{"compound": "Ni₂LaP₂", "space_group": "I4/mmm", "method": "GGA-PBEsol", "calculated electronic band gap [eV]": 0.00, "experimental value": "band gap = 0 eV (a metal, no gap)"}
{"compound": "NaAgPtF6", "space_group": "P312", "method": "r2SCAN+rVV10", "formation energy [eV atom⁻¹]": -1.84}
{"compound": "MoVSi", "space_group": "Ima2", "system": "lattice fixed to that of TiMoSi", "method": "HSE", "mean density of states in a window of roughly ±0.2 eV centred on E_F [states/eV per atom]": 0.498}
{"compound": "AlMn₂Si", "space_group": "P4/mmm", "method": "PET-OMat-S (machine-learned potential)", "cell volume per atom [Å^3/atom]": 11.9}
{"compound": "Nb5TaC3N3", "space_group": "P3m1", "method": "r²SCAN", "formation energy [eV atom⁻¹]": -0.97}
{"compound": "Ba₃SrS₄", "space_group": "R3̄m", "method": "GGA-PBEsol", "remark": "without LO-TO splitting", "ω_max(Γ) [cm-1]": 249}
{"compound": "3R-copper(I) aluminate", "method": "PBEsol+DMFT", "calculated electronic band gap [eV]": 4.05}
{"compound": "CsCl-type iron monosilicide", "system": "external pressure of 3 GPa", "method": "PET-OMAD-S (machine-learned potential)", "B_0 [GPa]": 255, "experimental value": "FeSi (Pm-3m): bulk modulus = 225 GPa (powder, experimental equation of state to 67 GPa)"}
{"compound": "Ag₅W", "space_group": "R32", "method": "SevenNet-0 (machine-learned potential)", "remark": "without LO-TO splitting", "ω_max(Γ) [cm-1]": 178}
{"compound": "YAcNa₂S₄", "space_group": "P2/m", "method": "PET-MAD-S 1.6 (machine-learned potential)", "B_0 [GPa]": 44}
{"compound": "Ni₂PdRu", "space_group": "P4/mmm", "method": "PET-OMat-S (machine-learned potential)", "formation energy [eV atom⁻¹]": 0.20}
{"compound": "PbZr₂Y₂Sb", "space_group": "Imma", "method": "GAM", "mean density of states in a window of roughly ±0.4 eV centred on E_F [states/eV per atom]": 0.894}
{"compound": "Al₅PAs₂Sb₂", "space_group": "Imm2", "method": "TPSS", "calculated direct band gap [eV]": 1.059}
{"compound": "WMo2Pt", "space_group": "P42/mmc", "method": "EAM (force field)", "G_Hill [GPa]": 114.6, "E_Hill [GPa]": 302.6, "elastic constant C11 [GPa]": 473.0, "elastic constant C12 [GPa]": 181.1, "elastic constant C13 [GPa]": 181.5, "elastic constant C33 [GPa]": 500.0}
{"compound": "SnHgPbS₃", "space_group": "P3m1", "method": "MACE-MPA-0 (machine-learned potential)", "lowest zone-center optical phonon frequency (negative if imaginary) [cm-1]": 25.10}
{"compound": "BiSc₃SeTe₅", "space_group": "Cm", "system": "+1% biaxial strain parallel to (100)", "method": "r2SCAN+rVV10", "cell length a [Å]": 20.39, "lattice parameter b [Å]": 4.154, "c-axis length [Å]": 7.284, "mass density [g/cm^3]": 5.747, "⟨d_NN⟩ [Å]": 2.880, "smallest first-neighbour distance of selenium [Å]": 2.865}